DFT results

| compound | space group | case | functional | remark | result | expt. |
|---|---|---|---|---|---|---|
| ZrCl | - | freestanding sheet, 2L, θ = 180°, Cl atop Zr | PBE+D3(BJ) | doubtful | DOS near EF (about ±0.2 eV) 0.244 states/eV per atom | - |
| delta-TiN | - | - | PBEsol | - | volume per atom 9.3 Å^3/atom | volume = 9.49 Å³/atom (diffraction) |
| MnCdAsI | P3m1 | - | PBEsol | - | magnetic moment per atom 1.12 μB/atom | - |
| ordered InSe0.5S0.5 | - | freestanding sheet | HSE06 | doubtful | EA 4.19 eV | - |
| MoTe2 | - | freestanding sheet, bilayer, 180° twist, Te on top of Te | r2SCAN+rVV10 | - | computed direct band gap 1.173 eV | - |
| LiAgGa2O4 | P3m1 | (1+1) SL | HSEsol | - | computed band gap Eg 0.16 eV | - |
| Bi2Te3 | - | freestanding sheet | SevenNet-0+D3(BJ) (machine-learned potential) | - | formation energy per atom -0.17 eV/atom | - |
| MnFe6Co | Amm2 | - | LDA | - | magnetic moment per atom 1.94 μB/atom | - |
| KCuCdS2 | I-4m2 | - | MACE-MPA-0 (machine-learned potential) | - | volume per atom 23.4 Å^3/atom | - |
| HfZrNbN3 | P3m1 | - | PBE | - | volume per atom 11.6 Å^3/atom | - |
| BP | - | freestanding sheet, 2L, θ = 180°, B-over-hollow registry | r2SCAN+rVV10 | - | binding energy per unit area between the two layers 0.209 J/m^2 | - |
| V | Im-3m | - | SCAN | - | DOS near EF (about ±0.4 eV) 1.550 states/eV per atom; unscreened plasma energy averaged over polarisation directions 8.404 eV; directionally averaged resistivity–mean free path product 3.413 10⁻¹⁶ Ω m² | plasma energy = 4.9 eV (295 K, Drude fit) |
| InGaSb2 | P3m1 | - | HSE06 | - | computed band gap Eg 0.00 eV | Ga0.5In0.5Sb (alloy, F-43m): band gap = 0.43 eV |
| YPtZn | I4mm | - | PBEsol | - | formation energy per atom -0.75 eV/atom | - |
| zinc-blende Si0.5Ge0.5 | - | (1+1) SL | Tersoff (force field) | - | shear modulus (VRH average) 56.96 GPa; Hill Young's modulus EH 140.1 GPa | - |
| Zn4SeSTe2 | P3m1 | (1+1) SL | PBE | - | bulk modulus B0 51 GPa | - |
| HgZnSeS | R3m | 1 + 1 superlattice | LDA | - | volume per atom 22.9 Å^3/atom | - |
| GaS | - | freestanding sheet, 2L, θ = 180°, S atop Ga | rev-vdW-DF2 | - | ionization potential (IP) 6.15 eV | - |
| GaAlSbAs | Cm | (2+2) SL | PET-MAD-S 1.6 (machine-learned potential) | - | formation energy per atom -0.35 eV/atom | - |
| Y3GaC | Pm-3m | - | LDA | - | volume per atom 21.6 Å^3/atom | - |
| ordered AlSe0.5S0.5 | - | freestanding sheet, bilayer, 0° twist, Se atop Al | PW91 | - | computed band gap Eg 1.75 eV | - |
| ScSbSeTe2 | - | freestanding sheet, 2L, θ = 180°, Te atop Se | vdW-DF2 | doubtful: the smearing may have much effect on the result | computed band gap Eg 0.18 eV | - |
| InAlSbAs | Pm | (1+1) SL | PBE | - | volume per atom 29.7 Å^3/atom | - |
| AuNiPdIn | P3m1 | - | PBEsol | doubtful | DOS near EF (about ±0.4 eV) 0.872 states/eV per atom | - |